DFT results

Compound & Space group & Functional & Remark & Volume per atom [Å³/atom] & experiment \\
\hline
Ni2RhTa & P4/mmm & hybrid DFT (HSE06) & - & 12.8 & - \\
CaSrBa2S4 & Cmmm & DFT-PBEsol & - & 28.6 & - \\
aluminum nitride (AlN) & P42/mnm & DFT-PBEsol & - & 10.9 & AlN (P63mc): volume = 10.43 Å³/atom (diffraction) \\
AlPd8Fe2 & C2/m & DFT (r2SCAN) & - & 14.4 & - \\
Ca2Ag & Pnma & DFT (r2SCAN) & - & 33.2 & - \\
IrTi2Si2 & C2/m & DFT-PBEsol & - & 14.7 & - \\
Zr4TiPt & Amm2 & PET-OMat-S (machine-learned potential) & - & 20.5 & - \\
IrNb4Ti4 & I4/mmm & DFT-PBEsol & - & 16.4 & - \\
HfSn2F8 & C2/m & rVV10 & - & 17.1 & - \\
AlPtHf & P-62m & PET-MAD-S 1.6 (machine-learned potential) & - & 17.4 & - \\
chalcopyrite zinc tin arsenide & - & HSEsol & - & 24.6 & volume = 25.04 Å³/atom (diffraction) \\
AlRuCaBaO6 & F-43m & hybrid DFT (HSE06) & not the ground state & 11.5 & - \\
C7NH3Se & P1 & PET-OMat-S+D3(BJ) (machine-learned potential) & - & 11.4 & - \\
AlCuAuMn & F-43m & DFT-PBEsol & - & 14.1 & - \\
HgBe3Te2S2 & Cmm2 & DFT (r2SCAN) & - & 21.1 & - \\
Ag4PtRh4Pd3 & Cm & DFT (r2SCAN) & - & 15.2 & - \\